* wurtzite LiI: PBEsol (remark: without LO-TO splitting) highest zone-center phonon 307 cm-1 [expt.: LiI (Fm-3m): highest zone-centre phonon 144 cm⁻¹ (film, far-infrared transmission)]
* Mo2SSe3, sheet, +1% uniaxial strain along a shortest lattice vector: Stillinger-Weber (force field) (remark: without LO-TO splitting) highest zone-center phonon 469 cm-1
* tetragonal YPS₄ (#82): PET-OMAD-S (machine-learned potential) (remark: without LO-TO splitting) highest zone-center phonon 539 cm-1
* BN (F-43m): PBE+D4 (remark: without LO-TO splitting) highest zone-center phonon 1046 cm-1 [expt.: highest zone-centre phonon 1054 cm⁻¹]
* cubic Rb₄Br₃Cl (#229): MACE-MPA-0 (machine-learned potential) (remark: without LO-TO splitting) highest zone-center phonon 91 cm-1
* Zn5C2Te (P-62m), -3% biaxial strain in the (0001) plane: PBE (remark: without LO-TO splitting) highest zone-center phonon 734 cm-1
* AlB2-type ScB₂ (#191), +2% uniaxial strain along [11-20]: RPBE (remark: without LO-TO splitting) highest zone-center phonon 769 cm-1
* tetragonal SrTiO₃, -1.5% biaxial strain in the (001) plane: rigid-ion Morse (force field) (remark: doubtful: this method may have relaxed the cell to another structure than the given one; without LO-TO splitting) highest zone-center phonon 718 cm-1 [expt.: unstrained SrTiO3 (cubic perovskite, Pm-3m): highest zone-centre phonon 546 cm⁻¹ (earlier experimental reports)]
* Zn5S2Se2Te (I-4m2): LDA (remark: without LO-TO splitting) highest zone-center phonon 313 cm-1
* monoclinic hafnium tin oxide HfSnO₄ (#14), +1% uniaxial strain along [001]: PBEsol (remark: without LO-TO splitting) highest zone-center phonon 763 cm-1
* rhombohedral Ge₃SiO₈ (#148), -1.2% biaxial strain in the (0001) plane: PBEsol (remark: without LO-TO splitting) highest zone-center phonon 756 cm-1
* trigonal Cu₂ClBr (#156): SevenNet-l3i5 (machine-learned potential) (remark: without LO-TO splitting) highest zone-center phonon 215 cm-1
* monoclinic Sr₂MnTeO₆ (#12): PET-OMat-S (machine-learned potential) (remark: without LO-TO splitting) highest zone-center phonon 663 cm-1
* tetragonal intermetallic Co₂PtCuAl₂ (#115): MACE-MPA-0 (machine-learned potential) (remark: without LO-TO splitting) highest zone-center phonon 370 cm-1
* WSe2, sheet: PBEsol (remark: without LO-TO splitting) highest zone-center phonon 309 cm-1
* In5GaN5Sb (P3m1): PBEsol (remark: without LO-TO splitting) highest zone-center phonon 650 cm-1
* orthorhombic SiGe (#51): PBEsol (remark: without LO-TO splitting) highest zone-center phonon 479 cm-1 [expt.: Si0.5Ge0.5 (diamond-type random alloy, Fd-3m): highest zone-centre phonon 490 cm⁻¹ (film, 300 K, Raman scattering)]
* Ga₂TeSe, isolated sheet, +1% uniaxial strain in its plane, at right angles to a shortest lattice vector: r2SCAN (remark: without LO-TO splitting) highest zone-center phonon 290 cm-1
* InAl3N4 (P3m1), -1.2% uniaxial strain along [0001]: PET-OMat-S (machine-learned potential) (remark: without LO-TO splitting) highest zone-center phonon 806 cm-1
* CaZn3O4 (Pm): rigid-ion Morse (force field) (remark: without LO-TO splitting) highest zone-center phonon 693 cm-1
* cubic copper nickel aluminum selenide CuNi₄AlSe₈ (#216): PET-OMat-S (machine-learned potential) (remark: without LO-TO splitting) highest zone-center phonon 316 cm-1
* tetragonal potassium scandium hafnium oxide KScHf₂O₆ (#123): MACE-MPA-0+D3(BJ) (machine-learned potential) (remark: without LO-TO splitting) highest zone-center phonon 872 cm-1
* orthorhombic Ag₂HOI (#62): PBEsol (remark: without LO-TO splitting) highest zone-center phonon 3557 cm-1
* 2H-Ag: EAM (force field) (remark: without LO-TO splitting) highest zone-center phonon 172 cm-1
* tetragonal SnSi₂Ge₃ (#119), +1.5% biaxial strain in the (001) plane: GFN1-xTB (tight binding) (remark: without LO-TO splitting) highest zone-center phonon 331 cm-1
* fluorite-type CoSi₂, +1.2% uniaxial strain along [111]: CHGNet 0.3.0 (machine-learned potential) (remark: without LO-TO splitting) highest zone-center phonon 206 cm-1
* KScTi2O6 (Amm2): MACE-MPA-0+D3(BJ) (machine-learned potential) (remark: without LO-TO splitting) highest zone-center phonon 814 cm-1
* cubic intermetallic SrRh₂ (#227): PET-OMat-S (machine-learned potential) (remark: without LO-TO splitting) highest zone-center phonon 200 cm-1
* monoclinic intermetallic CoPt₃Ni₂ (#12): EAM (force field) (remark: without LO-TO splitting) highest zone-center phonon 254 cm-1
* rhombohedral BiSbSe₂Te (#160), +2.4% biaxial strain in the (0001) plane: PET-OMAD-S+D3(BJ) (machine-learned potential) (remark: without LO-TO splitting) highest zone-center phonon 175 cm-1 [expt.: unstrained BiSbSe2Te (R3m): highest zone-centre phonon 186.6 cm⁻¹ (5 K, polarised Raman scattering)]
* O3-LiCoO₂: PET-OMAD-S (machine-learned potential) (remark: without LO-TO splitting) highest zone-center phonon 597 cm-1 [expt.: highest zone-centre phonon 595 cm⁻¹ (rhombohedral layered, Raman spectroscopy)]
* orthorhombic B₄AlP₄As (#44): MACE-MPA-0 (machine-learned potential) (remark: without LO-TO splitting) highest zone-center phonon 510 cm-1